Calculated properties

Mo2SeTe3 (P3m1), As substituting for Te (site 6 of 6), 1 in 18 by rVV10 → a-axis lattice constant 3.536 Å, c-axis length 27.52 Å, ⟨d$_{NN}$⟩ (dopant site, 3-fold coordination) 2.560 Å, lattice volume change on a per-atom basis -1.394 %
In2S2Se (C2) by SCAN → theoretical E$_{gap}$ 0.43 eV
TiHfO$_4$ (Pmc2$_1$) by HSE03 → theoretical lowest direct band-gap energy E$_{dir}$ 4.356 eV
GdCl3 (P63/m) by HSE06 hybrid DFT → theoretical E$_{gap}$ 5.36 eV
4H-SnS$_2$, 2D form, 3L by PBE+D3 → theoretical E$_{gap}$ 1.31 eV; vs experimental value: bulk SnS2 (4-layer polytype, P63mc): band gap 2.22 eV (optical absorption)
(11$\bar{2}$0) SnGeSeTe surface (R3m), 14.9 Å slab by HSE06 hybrid DFT (remark: doubtful: the k-points may have missed a band edge, or a crossing of bands) → IP 4.98 eV
Al$_4$CuRu (I422) by DFT (PBEsol) (remark: doubtful: the cell is unstable against strain in DFT) → elastic constant C$_{11}$ 139.3 GPa, elastic constant C$_{12}$ 154.8 GPa, elastic constant C$_{13}$ 62.72 GPa, elastic constant C$_{33}$ 177.1 GPa, elastic constant C$_{44}$ 41.82 GPa
HfIr3 (Pm-3m), neutral Ir vacancy, 32-atom cell by r2SCAN meta-GGA → average outward breathing displacement of the defect's nearest neighbours -0.012 Å, greatest distance moved by any host atom 0.049 Å
(100) PbMgO$_2$ surface (P4/nmm), 8.0 Å slab by PBE+D3(BJ) → IP 4.83 eV
In2Al3P4As (Imm2), (100) surface, 4.0 Å film by HSE06@PBE → IP 6.18 eV
SnSi$_5$C$_6$ (P3m1), substitutional B on the C site (site 1 of 6), 1 out of 18 by DFT (PBE) → a-axis lattice constant 3.184 Å, c-axis length 15.79 Å, ⟨d$_{NN}$⟩ (dopant site, 4-fold coordination) 1.972 Å, lattice volume change on a per-atom basis 1.184 %
Ga$_2$InP$_3$ (P3m1), substitutional Cd on the Ga site (site 1 of 2), 1 out of 8 by r2SCAN meta-GGA → energy of substitution 1.47 eV
Zn2SSe (R3m) by DFT (PBE) → a-axis lattice constant 3.947 Å, c-axis length 19.36 Å
(110) CrSi$_2$ surface (I4/mmm), 6.5 Å slab by DFT (PBEsol) (remark: doubtful) → theoretical E$_{gap}$ 0.00 eV; vs experimental value: bulk CrSi2 (C40, P6222): band gap 0.35 eV (single crystal)
Co$_3$S$_4$ (I4$_1$/amd), neutral vacant S site, 28-atom host supercell by r2SCAN meta-GGA (remark: doubtful) → density of states N(E) averaged over approximately E$_F$ ± 0.4 eV 0.514 states/eV per atom, spin polarization ratio near the Fermi energy -19.45 %, total spin magnetic moment of the cell 6.636 μ_B, largest single-site spin moment (m$_{max}$) 1.848 μ_B
AuTa$_5$S (F$\bar{4}$3m), substitutional P on the S site, 1 out of 4 by rev-vdW-DF2 → density of states N(E) averaged over approximately E$_F$ ± 0.4 eV 0.582 states/eV per atom
CdMgSSe (P3m1), neutral vacant Mg site, vs. pure elements, 36 atoms/cell by DFT (PBE) → E$_{form}$ 5.10 eV
Ag, Si on a lattice site, 1 out of 27 by DFT (PBE) → a-axis lattice constant 4.139 Å, ⟨d$_{NN}$⟩ (dopant site, 12-fold coordination) 2.905 Å, lattice volume change on a per-atom basis -0.487 %
CdHg2S3 (P3m1), neutral S interstitial, 24-atom cell, from the pure elements by PET-OMat-S+D3(BJ) (machine-learned potential) → E$_{form}$ 1.11 eV
(100) TaNaO$_3$ surface (Cmcm), 7.2 Å slab by DFT (PBE) → surface energy γ 0.24 J/m²
InBi$_2$SbS$_6$ (Cm), 2D form, 1 monolayer by PBE+D3(BJ) (remark: doubtful) → IP 6.38 eV
HfSTe (P3m1), 2D form, 2L by r2SCAN+rVV10+SOC → theoretical E$_{gap}$ 0.00 eV
epsilon-Ag3Sn (Pmmn), (100) surface, 9.6 Å film by WC → density of states N(E) averaged over approximately E$_F$ ± 0.2 eV 0.241 states/eV per atom
NbTa$_3$ (Fm$\bar{3}$m), neutral Ta on the Nb site, 32-atom host supercell by r2SCAN+rVV10 → density of states N(E) averaged over approximately E$_F$ ± 0.4 eV 1.247 states/eV per atom
Al$_6$Cu$_3$IrRu$_4$ (Amm2), substitutional Ga on the Al site (site 3 of 6), with 16.7% gallium by rSCAN → density of states N(E) averaged over approximately E$_F$ ± 0.4 eV 0.461 states/eV per atom
Ga$_6$PAs$_5$ (P3m1) by r2SCAN meta-GGA → theoretical largest energy gap near the Fermi level 1.072 eV, theoretical gap between the highest occupied and lowest unoccupied levels 1.072 eV
InAlAsSb (P3m1) by HSE06 hybrid DFT → theoretical largest energy gap near the Fermi level 0.806 eV, theoretical gap between the highest occupied and lowest unoccupied levels 0.806 eV
CoFe$_2$O$_3$, thin (001)-oriented layer, thickness ≈ 13 Å, Ni substituted for the outermost Fe by DFT (PBEsol) → work function 4.40 eV
(10$\bar{1}$0) wurtzite CdTe surface (P6$_3$mc), 11.8 Å slab by DFT-LDA → conduction band minimum below the vacuum level 4.20 eV; vs experimental value: CdTe (F-43m): electron affinity 4.4 eV (approximate value)
In$_9$MgLa$_2$ (P$\bar{3}$m1), neutral Mg self-interstitial, vs. pure elements, 36 atoms/cell by r2SCAN meta-GGA → E$_{form}$ 0.12 eV
Sn$_3$Ge$_2$ (Cm) by HSE06 hybrid DFT (remark: doubtful: the step to a band edge, which was taken from another method's bands, may not hold here) → theoretical gap between the highest occupied and lowest unoccupied levels 0.000 eV
FePd2Ni4 (C2/m), (100) surface, 8.5 Å film by r2SCAN meta-GGA (remark: doubtful: it includes the strain energy of another functional's geometry) → surface energy γ 1.92 J/m²